Calculated properties

At the HISS level, Sr2Cr3As2O2 (I-4m2) (at 8 GPa) shows a density of states within about 0.2 eV of the Fermi level of 0.178 states/eV per atom, a spin polarisation near the Fermi level of 1.22 % and a largest spin moment on one atom of 3.773 μB. Experimentally, Sr2Cr3As2O2 (I4/mmm) at ambient pressure has an ordered moment of 2.68 μB (for Cr, neutron powder diffraction). At the OFR2 level, TaCu (Cmmm) (on the lattice of TaAl) shows a density of states within about 0.2 eV of the Fermi level of 0.884 states/eV per atom and a mean Fermi velocity of 5.086 10⁵ m/s. According to HSE12, tetragonal CaCuPtSi₂ (I4̄m2) has a density of states within about 0.2 eV of the Fermi level of 0.325 states/eV per atom. At the DFT-PBEsol level, tetragonal Sc₂Se (I4/mmm) shows a density of states within about 0.2 eV of the Fermi level of 0.808 states/eV per atom. According to DFT-r2SCAN, tetragonal Ta₂AgAl (I4/mmm) has a density of states within about 0.2 eV of the Fermi level of 0.570 states/eV per atom, a Drude plasma energy (mean over directions) of 5.502 eV, a Drude plasma energy (in the basal plane) of 6.207 eV, a resistivity times mean free path, ρλ (mean over directions) of 11.05 10⁻¹⁶ Ω m², a resistivity times mean free path, ρλ (in the basal plane) of 9.170 10⁻¹⁶ Ω m² and a resistivity times mean free path, ρλ (along c) of 18.73 10⁻¹⁶ Ω m². At the WC level, tetragonal PtPdCu₆ (P4/mmm) (at the lattice parameters of PtNiCu₆) shows a density of states within about 0.2 eV of the Fermi level of 0.417 states/eV per atom. At the DFT-r2SCAN level, hexagonal BaPt₃Cu₂ (P6/mmm) shows a density of states within about 0.2 eV of the Fermi level of 0.455 states/eV per atom. According to TASK, CoAu2CuSn2 (Immm) (+1.5% uniaxial strain along [100]) (remark: not the ground state; doubtful: the run may have ended in a false, metastable or unconverged electronic or spin state) has a density of states within about 0.2 eV of the Fermi level of 0.553 states/eV per atom, a spin polarisation near the Fermi level of -51.47 % and a largest spin moment on one atom of 1.717 μB. At the DFT-r2SCAN level, MgAl (Pm-3m) shows a density of states within about 0.2 eV of the Fermi level of 0.337 states/eV per atom and a mean Fermi velocity of 13.53 10⁵ m/s. According to r2SCAN+D3(BJ), orthorhombic V₂B₃ (Cmcm) ((001) in-plane biaxial strain of +2%) has a density of states within about 0.2 eV of the Fermi level of 0.389 states/eV per atom, an energy relative to the unstrained cell of 13.89 meV/atom and a mean in-plane stress, positive in tension of 13.12 GPa. According to DFT-PBEsol, tetragonal AgAcPH (P4/nmm) (strained +3.6% in shear between [100] and [001]) has a density of states within about 0.2 eV of the Fermi level of 0.028 states/eV per atom, an energy relative to the unstrained cell of 4.518 meV/atom and a shear stress of 2.220 GPa. According to DFT-PBEsol, cubic Zr₂RuRh (Fm3̄m) has a density of states within about 0.2 eV of the Fermi level of 0.762 states/eV per atom, a mean Fermi velocity of 4.144 10⁵ m/s, a shear modulus (Hill average) of 43.41 GPa, a Young's modulus (Hill average) of 121.0 GPa, an elastic constant C11 of 226.9 GPa and an elastic constant C12 of 170.3 GPa. According to DFT-r2SCAN, Zr2PdPtCu2In2 (P-4m2) has a density of states within about 0.2 eV of the Fermi level of 0.388 states/eV per atom. At the r2SCAN+SOC level, BaPdCuGa (R3m) shows a density of states within about 0.2 eV of the Fermi level of 0.598 states/eV per atom and a mean Fermi velocity of 5.285 10⁵ m/s. According to DFT-r2SCAN, orthorhombic YWO₄ (Cmmm) ((001) in-plane biaxial strain of -2%) has a density of states within about 0.2 eV of the Fermi level of 0.399 states/eV per atom, an energy relative to the unstrained cell of 9.315 meV/atom and a mean in-plane stress, positive in tension of -6.082 GPa. At the LAK level, orthorhombic TiNbCu₄Al₂ (Pmm2) shows a density of states within about 0.2 eV of the Fermi level of 0.653 states/eV per atom.